Computed values

compound, symmetry, functional, result, observed
NbN, Fm-3m, DFT-PBEsol, elastic constant C44 85.50 GPa; Poisson's ratio (Hill average) 0.311; longitudinal speed of sound in a polycrystal 7.923 km/s; transverse speed of sound in a polycrystal 4.153 km/s; elastic Debye temperature 631.8 K, "C44 = 117 GPa (295 K, neutron scattering), Poisson's ratio = 0.26 (sound velocity), Debye temperature = 363 K (calorimetric, heat capacity); NbN (hexagonal epsilon-NbN, P63/mmc): longitudinal speed of sound = 8.77 km/s (ceramic, 300 K, ultrasonic interferometry), transverse speed of sound = 4.91 km/s (ceramic, 300 K, ultrasonic interferometry)"
IrCo3Si4, R3, DFT-PBE, elastic constant C44 95.24 GPa; Poisson's ratio (Hill average) 0.313; longitudinal speed of sound in a polycrystal 6.423 km/s; transverse speed of sound in a polycrystal 3.354 km/s; elastic Debye temperature 493.0 K, -
rock-salt SnAs, Fm-3m, DFT-PBE, elastic constant C44 23.67 GPa, -
dhcp palladium, -, SevenNet-l3i5 (machine-learned potential), elastic constant C44 43.16 GPa, -
Ti3Ta2Nb2N7, No. 160, PET-OMAD-S (machine-learned potential), elastic constant C44 188.0 GPa; Poisson's ratio (Hill average) 0.299; longitudinal speed of sound in a polycrystal 7.012 km/s; transverse speed of sound in a polycrystal 3.755 km/s; elastic Debye temperature 579.7 K, -
Cs4AlNbBr12, No. 166, SevenNet-l3i5 (machine-learned potential), elastic constant C44 2.23 GPa; Poisson's ratio (Hill average) 0.313; longitudinal speed of sound in a polycrystal 1.733 km/s; transverse speed of sound in a polycrystal 0.904 km/s; elastic Debye temperature 87.90 K, -
ScGaO3, No. 161, MACE-MPA-0 (machine-learned potential), elastic constant C44 70.53 GPa; Poisson's ratio (Hill average) 0.306; longitudinal speed of sound in a polycrystal 7.383 km/s; transverse speed of sound in a polycrystal 3.904 km/s; elastic Debye temperature 585.0 K, -
Ga2AlP3, No. 156, PET-OMAD-S+D3(BJ) (machine-learned potential), elastic constant C44 38.24 GPa, -
TiSiC2, No. 156, PET-OMat-S+D3(BJ) (machine-learned potential), elastic constant C44 28.13 GPa; Poisson's ratio (Hill average) 0.338; longitudinal speed of sound in a polycrystal 8.698 km/s; transverse speed of sound in a polycrystal 4.304 km/s; elastic Debye temperature 636.0 K, -
BaMnPd2, No. 123, SevenNet-l3i5 (machine-learned potential), elastic constant C44 23.58 GPa; Poisson's ratio (Hill average) 0.364, -
TiSi2C3, No. 156, PET-OMat-S (machine-learned potential), elastic constant C44 50.94 GPa; Poisson's ratio (Hill average) 0.285; longitudinal speed of sound in a polycrystal 9.486 km/s; transverse speed of sound in a polycrystal 5.200 km/s; elastic Debye temperature 766.2 K, -
alpha-chromium, -, DFT-PBEsol, elastic constant C44 115.9 GPa; Poisson's ratio (Hill average) 0.283; longitudinal speed of sound in a polycrystal 7.854 km/s; transverse speed of sound in a polycrystal 4.319 km/s; elastic Debye temperature 641.3 K, "C44 = 99 GPa (bcc, 298 K), Poisson's ratio = 0.21 (polycrystal, 295 K), longitudinal speed of sound = 6.65 km/s (isotropic), transverse speed of sound = 4005 m/s (293 K), Debye temperature = 630 K (bcc)"